Simulation summary

Task: estimate the r²SCAN result for CuIn5O8 in F-43m.
Answer: density of states within about 0.4 eV of the Fermi energy 0.204 states/eV per atom

Q: What does PBE0@PBE give for α-LiGaO2 in R-3m?
A: The theoretical lowest direct bandgap is 6.644 eV.
When LiGaO2 (Pna21) is measured, the band gap is 5.6 eV (powder, optical band gap).